Calculated properties

(310) Ti5N4 surface in I4/m, tetragonal
functional: r²SCAN
vacuum work function: 2.98 eV

Ag3Sn2Te4 in C2/c, (130) surface
functional: r2SCAN+rVV10
surface energy: 0.44 J/m2

Ta2PtSe7 in C2/m, monoclinic
functional: r2SCAN+rVV10
area-normalized exfoliation energy: 22.4 meV/Å²
exfoliation energy E_exf (dispersion term omitted): 4.43 meV/Å²

GdVO4 in I41/amd, tetragonal
functional: r²SCAN
elongation of the crystal's equilibrium form: 1.76
Wulff shape flatness: 1
fraction of the Wulff shape covered by the predominant {hkl} family: 66 %
weighted surface energy γ̄ (Wulff shape): 0.76 J/m2
5 nm particle formation energy: -3.158 eV atom⁻¹
sphericity Ψ of the equilibrium particle shape: 0.84

Sr2AuP in R-3m, rhombohedral
functional: r2SCAN+rVV10
calculated band gap: 0.53 eV

Co16FeGe7O32 in Cm, monoclinic
functional: HSE
remark: the magnetic order is undecided
max. atomic moment: 3.75 Bohr magnetons
magnetisation μ_0M: 0.89 T
magnetic energy difference ΔE = E_other − E_FM (lowest-energy other order): -26 meV per magnetic atom

Na12Co4(CO3)4(PO4)3(SeO4) in P1, triclinic
functional: r2SCAN+U
average volume per atom: 11.7 Å³ per atom

BaPd2Ga in Pmmn, orthorhombic
functional: r²SCAN
bulk modulus B: 56 GPa

Rb2Zn3F8 in C2/m
functional: a hybrid's calculation of manganese's light (HSE06 ΔSCF on r2SCAN+U's structure, scaled to measurement)
E_em(Mn²⁺): 2.044 eV

V54C in P4/mmm, no spin
functional: r²SCAN
calculated density: 6.34 g cm⁻³
atomisation energy per atom: 4.74 eV atom⁻¹
DOS at E_F: 1.535 per eV per atom

NaSi in C2/c
functional: r²SCAN
calculated density: 1.79 g cm⁻³
decomposition energy (negative if stable): -62 meV atom⁻¹
atomisation energy per atom: 2.94 eV atom⁻¹

HfMoN2 in Pnma, (101) surface
functional: r²SCAN
surface energy: 2.02 J/m2

NiCu2Zn in P4/mmm, (111) surface
functional: BEEF-vdW, on RPBE's structures
remark: relaxed again to a volume 8% larger than its try's
OH adsorption energy (BEEF-vdW): -0.07 eV
Cl adsorption energy (BEEF-vdW): -1.20 eV
BEEF-vdW adsorption energy difference E_ads(Cl) − E_ads(OH): -1.13 eV

(11-20) BaPt2Al surface in P63/mmc, hexagonal
functional: RPBE
ΔE_ads(CO) at the RPBE level: -1.42 eV

Cu2Al2TeS3 in C2, monoclinic, C_i
functional: r2SCAN, against HSE06's band edges
donor ionization energy ΔE_D from the conduction band edge: 2.23 eV
acceptor CTL w.r.t. VBM: 1.78 eV
deepest defect energy level (above the VBM or below the CBM, whichever is closer): 0.59 eV

CuPt-ordered InGaP2, carriers: electrons
functional: HSE
m_e* (HSE06, lightest direction): 0.11 m₀
largest principal electron effective mass (HSE06): 0.18 m₀
assured conduction-band density of states effective mass at the HSE06 level: 0.12 m₀
n-type Fermi surface complexity factor N_v*K* from HSE06: 1
assured N_v*K* for electrons (HSE06): 1
minimum vertical separation between the two lowest conduction bands near the CBM (HSE06): 0.98 eV

(100) Ag2Te2O7 surface in Imma, orthorhombic
functional: r²SCAN
surface energy: 0.79 J/m2

LiCePd2As2 in P-3m1
functional: r²SCAN
modulus of rigidity (G): 33 GPa
elastic modulus: 89 GPa

Cs2NaSbCl6 double perovskite in Fm-3m
functional: r2SCAN+rVV10
depth of the hole polaron level: 1.82 eV
self-trapping energy of the hole polaron: 0.791 eV

(11-21) SmRh3Si2 surface in P6/mmm, hexagonal
functional: r²SCAN
surface energy: 1.77 J/m2

Hf2Ag in I4/mcm
functional: r2SCAN+rVV10
total magnetic moment per atom: 0.00 μB per atom

SrLu2O4 in Cmcm
functional: r²SCAN
calculated band gap: 3.45 eV

(001) stannite Cu2HgGeTe4 surface
functional: r2SCAN+rVV10
ionization energy: 4.78 eV

BiSeCl in Pnma, orthorhombic
functional: r2SCAN+rVV10
calculated band gap: 2.15 eV